{"compound": "CS2", "space_group": "Pbcn", "system": "at 2 GPa", "method": "HSE06+D3", "calculated minimum vertical band gap [eV]": 3.573, "enthalpy relative to the P42/mnm phase [meV atom⁻¹]": -9.56}
{"compound": "K₂TaNbO₆", "space_group": "Cm, #8", "method": "GW (G₀W₀@r2SCAN)", "calculated minimum vertical band gap [eV]": 3.775}
{"compound": "C₄Br₄S₃", "space_group": "P1̄, #2", "system": "at a pressure of 1 GPa", "method": "DD-r2SCANH", "calculated minimum vertical band gap [eV]": 3.431}
{"compound": "KAuPSe₃", "space_group": "C2/m, #12", "system": "uniaxial strain ∥ [100]: +1.2%", "method": "ωB97X", "calculated minimum vertical band gap [eV]": 6.542, "measured": "unstrained KAuPSe3 (C2/m): band gap 1.93 eV (powder, 295 K, diffuse reflectance absorption edge)"}
{"compound": "C2H12N12O4", "space_group": "C2/c", "system": "at 1 GPa", "method": "DFT (LDA)", "calculated minimum vertical band gap [eV]": 1.864}
{"compound": "Ba₂BiNbO₆", "space_group": "C2/m, #12", "method": "DFT (LDA)", "calculated minimum vertical band gap [eV]": 1.956, "measured": "Ba2BiNbO6 (double perovskite, R-3): smallest direct gap 3.24 eV (film, UV-vis transmission and reflection)"}
{"compound": "Ba₂TlPCl₂", "space_group": "P6̄m2, #187", "method": "GW (G₀W₀@LDA)", "calculated minimum vertical band gap [eV]": 1.429}
{"compound": "RbKAgSb", "space_group": "P6̄m2, #187", "method": "DFT (r2SCAN)", "remark": "doubtful: the gap is so narrow that the bands may be crossed or inverted", "calculated minimum vertical band gap [eV]": 0.018}
{"compound": "Sr4PbO5", "space_group": "I4/mmm", "method": "TPSSh", "calculated minimum vertical band gap [eV]": 1.383}
{"compound": "CsKCa₂Sb₂", "space_group": "P4mm, #99", "system": "fixed CsKCa₂Bi₂ cell", "method": "hybrid DFT (HSE06)", "calculated minimum vertical band gap [eV]": 2.054, "50th-percentile optical transition energy [eV]": 4.025}
{"compound": "In₄SiO₈", "space_group": "C2/m, #12", "system": "fixed Y₄SiO₈ cell", "method": "hybrid DFT (HSE06)", "calculated minimum vertical band gap [eV]": 2.447}
{"compound": "Ag3PS4", "space_group": "I-42m", "method": "TASK", "calculated minimum vertical band gap [eV]": 2.519, "measured": "Ag3PS4 (Pmn21): band gap 2.43 eV (powder, diffuse reflectance)"}